First-principles data

Within r2SCAN with independent particles and G0W0's gap, where absorption reaches 1 per μm, thenardite (Na2SO4) (Fddd) (on the r2SCAN structure) is found to have a calculated E<sub>g</sub>^opt of 10.37 eV.
K<sub>3</sub>NaSn<sub>3</sub>Se<sub>8</sub> (P4/nbm) (geometry from r2SCAN plus rVV10 nonlocal correlation) was studied in r2SCAN+rVV10 with independent particles and HSE06's gap, where absorption reaches 1 per μm, where its calculated E<sub>g</sub>^opt equals 2.50 eV. In the lab, K3NaSn3Se8 (tetragonal) shows a band gap of 2.2 eV.
Within r2SCAN with independent particles and HSE06's gap, where absorption reaches 1 per μm, Ca<sub>12</sub>Al<sub>14</sub>O<sub>33</sub> (I-4) (r2SCAN-optimized structure) is found to have a calculated E<sub>g</sub>^opt of 5.54 eV. In the lab, Ca12Al14O33 (I-43d) shows a band gap of 6.5 eV (undoped insulator, to cage conduction band).
Within r2SCAN with independent particles and HSE06's gap, where absorption reaches 1 per μm, sulvanite Cu3NbS4 (P-43m) (on the r2SCAN structure) (remark: by direct transitions alone, 0.53 eV above the indirect gap) is found to have a calculated E<sub>g</sub>^opt of 3.16 eV.
Sr(NO<sub>3</sub>)<sub>2</sub> (Pa-3) (r2SCAN-optimized structure) was studied in r2SCAN with independent particles and HSE06's gap, where absorption reaches 1 per μm, where its calculated E<sub>g</sub>^opt equals 5.88 eV.
Fe2Mo3O8 (P63mc) (on the r2SCAN+U structure) was studied in r2SCAN+U with independent particles and HSE06's gap, where absorption reaches 1 per μm, where its calculated E<sub>g</sub>^opt equals 1.99 eV. As measured, it has a band gap of 1.08 eV (300 K, ellipsometry).
B1 KBr (geometry from r2SCAN plus rVV10 nonlocal correlation) was studied in r2SCAN+rVV10 with independent particles and HSE06's gap, where absorption reaches 1 per μm, where its calculated E<sub>g</sub>^opt equals 5.69 eV. Experiment gives it a band gap of 7.4 eV (rock salt, mostly low-temperature values).
Within r2SCAN with independent particles and HSE06's gap, where absorption reaches 1 per μm, ThOS (P4/nmm) (on the r2SCAN structure) is found to have a calculated E<sub>g</sub>^opt of 3.39 eV. Experiment gives ThOS (P4/nmm) a band gap of 2.22 eV (single crystal, single-crystal optical absorption).